DFT results

Ti4CrFe2Ni (R3m) / SevenNet-0 (machine-learned potential) / V/N: 13 Å³ per atom
Ni2NCl (P-4m2, no. 115) / PET-MAD-S 1.6 (machine-learned potential) / V/N: 13 Å³ per atom
hexagonal MoP, +1.2% biaxial strain in the (0001) plane / DFT (PBE) / V/N: 15 Å³ per atom; vs observed: unstrained MoP (P-6m2): volume = 14.35 Å³/atom (diffraction)
FeB-type TiSi, +3% uniaxial strain along [001] / DFT (PBE) / V/N: 15 Å³ per atom
HfZrSe4 (P-4m2, no. 115) / PET-OMAD-S (machine-learned potential) / V/N: 23 Å³ per atom
GaAlP2 (P-4m2, no. 115) / PBE+D3(BJ) / V/N: 20 Å³ per atom
Mo3ReS8 (Imm2), -1% biaxial strain in the (010) plane / PBE+D3(BJ) / V/N: 17 Å³ per atom
HfTiSi4 (Amm2, no. 38), -1% uniaxial strain along [001] / SevenNet-0 (machine-learned potential) / V/N: 15 Å³ per atom